Task: estimate the r²SCAN result for LiMgScTeO6 (space group R3).
Answer: calculated band-gap energy 4.00 eV

Task: estimate the GGA-PBEsol result for CaPdGe3 (space group Pm-3n).
Answer: net magnetic moment μ 0.00 μB per atom

Q: What does r²SCAN+D4 give for U2B2O8(SeO3) (space group P-1)?
A: The E_f is -2.58 eV atom⁻¹.

Q: What does r²SCAN+rVV10 give for Ca5Te3 (space group P4/nmm)?
A: The net magnetic moment μ is 0.01 μB per atom.

Task: estimate the r²SCAN+rVV10 result for pilsenite (Bi4Te3) (space group R-3m).
Answer: bulk modulus 37 GPa

Task: estimate the r²SCAN result for CuMgHfNb7O21 (space group P1).
Answer: density 6.07 g/cm^3 and E_coh per atom 6.61 eV atom⁻¹

Q: What does r²SCAN give for SnTa2O6 (space group P2_1/m)?
A: The E_f is -2.66 eV atom⁻¹.

Q: What does r²SCAN give for the (1 1 1) face of La4MgNi (space group F-43m) (no spin)?
A: The surface formation energy is 0.82 J/m^2.

Task: estimate the r²SCAN+rVV10 result for KLaSe2 (space group R-3m).
Answer: atomic volume 31.8 Å³/atom

Q: What does rev-vdW-DF2 give for Li3IrPd4Zn4In4 (space group Fm-3m)?
A: The density is 8.91 g/cm^3, the energy relative to competing phases is 41 meV per atom and the Fermi-level density of states is 0.32 per eV per atom.

Task: estimate the r²SCAN result for Sr3MgSi2O8 (space group C2/c).
Answer: atomic volume 12.8 Å³/atom
Experiment gives Sr3MgSi2O8 (P21/c) a volume of 12.78 Å³/atom (diffraction).

Q: What does r²SCAN give for SiO2 (space group P-1)?
A: The E_f is -3.00 eV atom⁻¹.
Experimentally, SiO2 (α-tridymite) has a formation enthalpy of -909.06 kJ/mol (298 K).

Task: estimate the r²SCAN+rVV10 result for GeSi2O6 (space group Pnma) (remark: or more).
Answer: hole effective mass in the heaviest direction 50 m_0

Task: estimate the TASK result for Sn(BF4)F (space group P2_1).
Answer: calculated offset of the lowest direct gap above the band gap from the TASK meta-GGA 0.00 eV

Q: What does HSE give for Sr2Cd2As2S (space group R-3m)?
A: The calculated minimum direct band gap is 1.61 eV and the calculated band gap in the presence of spin-orbit coupling is 1.50 eV.

Task: estimate the r²SCAN result for a neutral Va_Sn center in Ta5Sn2C4 (space group P-3m1).
Answer: vacancy-induced change in total magnetic moment 0.00 Bohr magnetons